Crystal & Symmetry & System & Functional & Remark & Calculated E$_{gap}$ [eV] & lab value \\
\hline
AlB$_2$N$_3$ & I$\bar{4}$m2, tetragonal & +1% biaxial strain in the (001) plane, other dimensions held & SOGGA & - & 2.97 & - \\
GeO$_2$ & I4$_1$/amd, tetragonal & - & evGW0@r2SCAN & - & 5.37 & GeO2 (rutile, P42/mnm): band gap 4.68 eV (10 K, optical absorption) \\
Gd3RbTl2S6 & C2/m & - & B1WC & - & 2.26 & - \\
Si3GeN4 & Pm & - & PBEsol & - & 1.30 & - \\
NaHSe & R-3m & - & HSE06 & - & 3.55 & - \\
La$_2$CuSi & Amm2, orthorhombic & - & r2SCAN & - & 0.00 & - \\
AgCu$_5$ & P$\bar{6}$2m, hexagonal & - & PBEsol+D3(BJ) & - & 0.00 & - \\
cubic ZnTe & - & +0.8% uniaxial strain along [111] & DD-r2SCANH & - & 2.45 & unstrained ZnTe (zinc blende, F-43m): band gap 2.25 eV \\
TiBiS$_2$ & P$\bar{6}$m2, hexagonal & - & HSE06 & - & 0.00 & - \\
Sr2ZrMnO6 & Fm-3m & - & HSE06 & not the ground state & 3.43 & - \\
Ga4PAs3 & P-4m2 & on the lattice of Al4PAs3 & HSE06 & - & 1.66 & Ga4PAs3 (alloy, F-43m): band gap 1.72 eV (film, photoluminescence) \\
BaSrHf2O6 & R3 & at 2.5 GPa & HSE06 & - & 6.10 & - \\
Ba$_2$Zn$_2$Sb$_2$O & P6$_3$/mmc, hexagonal & on the lattice of Sr2Zn2Sb2O & HSE06 & - & 0.97 & - \\
Sc$_2$GaP & R$\bar{3}$m, rhombohedral & - & HSE06 & - & 0.00 & - \\
AuGeAs$_2$ & C2/m, monoclinic & at 10 GPa & HISS+SOC & - & 0.00 & - \\
In2Al5P3Bi4 & R3m & on the lattice of In2Al5P3Sb4 & r2SCAN & - & 0.00 & - \\
Ag2ZnSiSe4 & Pc & - & r2SCAN & - & 1.50 & - \\
HgSn$_2$Se$_2$Te & P3m1, trigonal & - & optB86b-vdW & - & 0.00 & - \\
NbWSiC3 & P3m1 & -0.8% biaxial strain in the (10-10) plane & HSE06 & - & 0.00 & - \\
hexagonal BN & - & +3% shear strain between [1-100] and [0001] & DD-r2SCANH & - & 6.73 & unstrained BN (hexagonal, P63/mmc): band gap 5.96 eV \\
Pd2B & Pnnm & -2.4% biaxial strain in the (100) plane & HSE06 & - & 0.00 & - \\
Ga3Al2P3Sb2 & Imm2 & -3% biaxial strain in the (001) plane & HSE06 & - & 0.61 & - \\
PdAg & Fd$\bar{3}$m, cubic & - & HSE06 & - & 0.00 & - \\
Pb$_2$Ga$_2$O$_5$ & Ima2, orthorhombic & - & HSE06 & - & 2.07 & - \\
Pb$_4$Cd$_2$Se$_5$Te & P$\bar{3}$m1, trigonal & +1.5% biaxial strain in the (0001) plane, other dimensions held & DSH & - & 0.79 & - \\
YGa$_2$ & P6$_3$/mmc, hexagonal & on the lattice of CaGa2 & r2SCAN & - & 0.00 & unstrained YGa2 (C32, P6/mmm): band gap 0 eV (a metal, no gap) \\
Ag$_2$HSeI & P2$_1$/m, monoclinic & on the lattice of K2HSeI & HISS & doubtful: a control may not isolate what it is meant to, or may not be quite as described & 2.66 & - \\
RuPtAl2 & P4/mmm & - & mTASK & - & 0.00 & - \\
BaSrHfS$_4$ & P2$_1$/m, monoclinic & - & HSE06 & - & 3.43 & - \\
beta-InCl & - & - & DD-RSH-CAM & - & 2.39 & - \\
Ba$_4$SrO$_5$ & I4/m, tetragonal & - & DD-r2SCANH & - & 4.57 & - \\
K$_3$H$_2$F & Immm, orthorhombic & at 3 GPa & DD-PBE0 & - & 7.10 & - \\